DFT results

Within MACE-MPA-0 (machine-learned potential), AlGaPSb in R3m ((0001) biaxial strain, ε = +1%) (remark: without LO-TO splitting) is found to have a top zone-centre optical mode of 358 1/cm.

Within PET-OMat-S (machine-learned potential), rhombohedral Sb in R-3m (remark: without LO-TO splitting) is found to have a top zone-centre optical mode of 149 1/cm. In the lab, it shows a highest zone-centre phonon of 149.2 cm⁻¹ (rhombohedral beta-phase (grey arsenic type), Raman spectroscopy).